1. Au-Cu-Ag-Sn compound Au₂CuAg₂Sn (space group R3m): GGA-PBEsol electronic DOS in a window of about ±0.2 eV centered on the Fermi energy 0.345 states/eV per atom
2. HgP₂ (mercury phosphide) (space group Pna2₁): HLE17 directionally averaged hole effective mass (harmonic mean) 0.532 m_e
3. K₃F₂Br (space group Immm), +3% uniaxial deformation along [100]: HSE min. optical phonon freq. at Γ (imag. as negative) 45.75 1/cm
4. BaMg₃O₄ (barium magnesium oxide) (space group Cmmm): HSE crystal density 4.633 g cm⁻³, nearest-neighbor distance averaged over all atoms 2.219 Å, a 6.598 Å, cell length b 9.261 Å, cell length c 3.218 Å, avg. NN distance at the Mg site (6 neighbors) 2.254 Å
5. Ag-La-Cu-Ga compound AgLaCuGa₂ (space group I4̄m2), lattice parameters set to MgLaCuGa₂ values: GGA-PBEsol bulk resistivity × MFP, c direction 10.50 10⁻¹⁶ Ω m²
6. Co-Pt-Mn compound Co₃PtMn₄ (space group Im3̄m): r²SCAN electronic DOS in a window of about ±0.2 eV centered on the Fermi energy 0.689 states/eV per atom, spin polarization near the Fermi level 73.09 %, highest spin moment of any atom 3.356 Bohr magnetons
7. Ga₂S₃ (gallium sulfide) (space group Imm2), +1% isotropic strain within the (001) plane: GGA-PBEsol cell volume per atom 21.4 Å3/atom [experiment: unstrained Ga2S3 (Cc): volume = 21.34 Å³/atom (294 K, diffraction)]
8. La-Ca-Au compound La₃CaAu (space group Pm3̄m): vdW-DF-cx enthalpy of formation 0.04 eV atom⁻¹
9. CaPtLi2 (space group P4/mmm), on the lattice of CaPtAu2: HSE electronic DOS in a window of about ±0.2 eV centered on the Fermi energy 0.298 states/eV per atom
10. B₇N₅P₂ (space group I4̄m2), at a pressure of 10 GPa: CAM-B3LYP (remark: doubtful: the k-mesh, or the interpolation on it, may be too coarse) theoretical minimum direct energy gap 7.365 eV
11. HgBeZn2S2Se2 (space group P2), +3% shear strain between [001] and [010]: r²SCAN min. optical phonon freq. at Γ (imag. as negative) 47.61 1/cm
12. Sc₃In₂GaN₆ (scandium indium gallium nitride) (space group P3m1), applied [11̄00]–[0001] shear of +1.12%: r²SCAN min. optical phonon freq. at Γ (imag. as negative) 57.76 1/cm, average ε_∞ 6.258, n_∞ (orientational average) 2.502